Pb2GeO4 (Pnma) by SCAN → harmonic mean of the directional hole effective masses 1.482 m₀
LaCuCdAs2 (P3m1) by DFT (PBEsol) (remark: doubtful: the gap is so narrow that the bands may be inverted) → harmonic mean of the directional hole effective masses 0.197 m₀
Ga₂Al₂PAs₃ (No. 156), -1% uniaxial deformation along [0001] by PBEsol+D3(BJ) → harmonic mean of the directional hole effective masses 0.216 m₀, energy difference ΔE with respect to the unstrained lattice 1.020 meV per atom, uniaxial normal stress (compression negative) -1.470 GPa
C₄H₄BI₃N₂ (No. 2) by DFT (LDA) (remark: doubtful) → harmonic mean of the directional hole effective masses 1.621 m₀
CdZn₄Se₅ (No. 119), at the lattice parameters of PbZn₄Se₅ by MS2 → harmonic mean of the directional hole effective masses 0.241 m₀
C₁₈H₁₄O₂S₂ (No. 2), pressure: 2 GPa by PBEsol+D3(BJ) → harmonic mean of the directional hole effective masses 1.335 m₀
In2Al3N5 (C2/m), +2% biaxial strain in the (001) plane by TM → harmonic mean of the directional hole effective masses 0.593 m₀
Bi₂AsSe₂ (No. 12) by r2SCAN+D3(BJ) (remark: doubtful: the gap is so narrow that the bands may be inverted) → harmonic mean of the directional hole effective masses 0.300 m₀
CdZn₃S₂Se₂ (No. 35), at the lattice parameters of PbZn₃S₂Se₂ by DFT (PBEsol) → harmonic mean of the directional hole effective masses 0.288 m₀, GH 22.76 GPa, Young's modulus (Voigt–Reuss–Hill average) 58.47 GPa, isotropic Poisson ratio (VRH) 0.284, polycrystalline longitudinal elastic wave velocity vl 3.985 km s⁻¹
In₂Ga₃P₅ (No. 8) by DFT (PBEsol) → harmonic mean of the directional hole effective masses 0.183 m₀
InGaAl₂N₄ (No. 12) by DFT (PBEsol) (remark: doubtful) → harmonic mean of the directional hole effective masses 0.849 m₀
CdZn₄S₂Se₃ (No. 160), (0001) plane strained biaxially by +1.2% by DFT (r2SCAN) → harmonic mean of the directional hole effective masses 0.322 m₀, energy difference ΔE with respect to the unstrained lattice 2.388 meV per atom, average in-plane stress (tensile positive) 1.498 GPa
C₁₈H₁₆N₂O₄ (No. 2), pressure: 1.5 GPa by r2SCAN+D3(BJ) (remark: doubtful) → harmonic mean of the directional hole effective masses 3.921 m₀
MgZnSn₂P₄O₁₆ (No. 12), (001) plane strained biaxially by +3% by DFT (PBEsol) → harmonic mean of the directional hole effective masses 2.056 m₀, energy difference ΔE with respect to the unstrained lattice 15.37 meV per atom, average in-plane stress (tensile positive) 7.150 GPa
Cs₂AuP (No. 63) by SG4 → harmonic mean of the directional hole effective masses 0.693 m₀
SnSiO₄ (No. 149), (0001) plane strained biaxially by -1.5% by DFT (PBEsol) (remark: doubtful: the cell's symmetry or starting geometry may have kept it from a lower structure) → harmonic mean of the directional hole effective masses 1.482 m₀, energy difference ΔE with respect to the unstrained lattice 4.644 meV per atom, average in-plane stress (tensile positive) -2.348 GPa
X2-Y₂SiO₅ by DFT (PBEsol) (remark: doubtful) → harmonic mean of the directional hole effective masses 1.951 m₀
Cs₄Ca₂Cl₄IBr₃ (No. 38), uniaxially strained by +1% along [010], zero transverse strain by DFT (LDA) (remark: doubtful) → harmonic mean of the directional hole effective masses 1.681 m₀
WSe₂ (No. 187), [112̄0], [11̄00] shear strain component = +3.6% by mTASK → harmonic mean of the directional hole effective masses 0.903 m₀; vs observed: WSe2 (monolayer, P63/mmc): hole mass = 0.45 m_e (monolayer, temperature dependence of Shubnikov-de Haas oscillation amplitude)
NaInHfF6 (P312), +3% biaxial strain in the (10-10) plane by WC → harmonic mean of the directional hole effective masses 1.611 m₀, energy difference ΔE with respect to the unstrained lattice 1.940 meV per atom, average in-plane stress (tensile positive) 0.698 GPa
Cu₂ZnSiS₂Se₂ (No. 42), pressure: 12 GPa by DFT (r2SCAN) → harmonic mean of the directional hole effective masses 0.473 m₀
C3H12GaN (R3m), at 2 GPa by r2SCAN+D4 (remark: doubtful) → harmonic mean of the directional hole effective masses 1.539 m₀
C3H6N8O6 (P-1) by rVV10 (remark: doubtful) → harmonic mean of the directional hole effective masses 5.322 m₀
ZrGa2F8 (C2/m), on the lattice of TiGa2F8 by DFT (r2SCAN) → harmonic mean of the directional hole effective masses 2.070 m₀